Calculated properties

We ran SevenNet-l3i5 (machine-learned potential) on Ge₃Si in P4̄m2 (+3% strain applied along the [001] axis) and found that its volume per atom is 23.1 Å³ per atom.
When Pd in Fm3̄m is calculated with vdW-DF2, the volume per atom is 17.2 Å³ per atom. As measured, Pd (Fm-3m) has a volume of 14.71 Å³/atom (diffraction).
When rocksalt SrSe in Fm3̄m is calculated with PET-OMat-S (machine-learned potential), the directionally averaged lattice thermal conductivity κ_L at 300 K is 12.09 W m⁻¹ K⁻¹ and the isotopically pure lattice thermal conductivity κ_pure at 300 K, averaged over x, y and z is 12.81 W m⁻¹ K⁻¹.
When K₄IF₃ in Pm3̄m is calculated with PBEsol, the m_e* is 0.50 m_0.
We ran PET-OMAD-S (machine-learned potential) on tetragonal rutile SnO₂ and found that its shear modulus (VRH average) is 61.73 GPa, its Young's modulus E in the Hill approximation is 166.4 GPa, its c11 is 194.2 GPa, its c12 is 178.4 GPa, its c13 is 136.5 GPa and its c33 is 387.4 GPa. Experiment gives SnO2 (P42/mnm) a shear modulus of 101.7 GPa, a Young's modulus of 263 GPa (298 K), a C11 of 262 GPa (single crystal, ultrasonic pulse superposition), a C12 of 177 GPa (single crystal, ultrasonic pulse superposition), a C13 of 156 GPa (single crystal, ultrasonic pulse superposition) and a C33 of 449.6 GPa (single crystal).
We ran r2SCAN on AgNCO in R3m (keeping the NaNCO lattice) and found that its m_e* is 0.63 m_0.
We ran PBEsol on half-Heusler ZrCoSb (keeping the ZrCoBi lattice) and found that its magnetization M is 0.00 μB/atom.
We ran PBEsol on InAl₂P₂As in I4̄m2 and found that its volume per atom is 22.8 Å³ per atom.
When hexagonal TaB₂ (biaxially strained by -2% in the (112̄0) plane) is calculated with PBEsol, the theoretical bandgap is 0.00 eV. When unstrained TaB2 (P6/mmm) is measured, the band gap is 0 eV (metallic, no gap).
We ran PBEsol on ZrSi2 in Fddd (on the lattice of TiSi2) and found that its ρ(300 K) is 9.6 μΩ cm. Experiment gives unstrained ZrSi2 (Cmcm) a resistivity of 35 μΩ cm (295 K).
When TaWAl₄ in P4/mmm is calculated with PBEsol, the density ρ is 8.368 g cm⁻³, the mean NN distance is 2.702 angstrom, the a is 3.168 angstrom, the lattice parameter c is 9.345 angstrom and the avg. NN distance at the Al site (10 neighbors) is 2.788 angstrom.
When GaBP₂ in P3m1 is calculated with PBEsol (remark: doubtful), the ⟨ε_∞⟩ is 10.52, the directionally averaged lattice thermal conductivity κ_L at 300 K is 54.01 W m⁻¹ K⁻¹, the lattice thermal conductivity κ_⊥ (normal to c) at 300 K is 59.16 W m⁻¹ K⁻¹, the c-axis phonon thermal conductivity κ_ph at T = 300 K is 43.70 W m⁻¹ K⁻¹, the isotopically pure lattice thermal conductivity κ_pure at 300 K, averaged over x, y and z is 57.05 W m⁻¹ K⁻¹ and the isotropically averaged refractive index n(λ → ∞) is 3.244.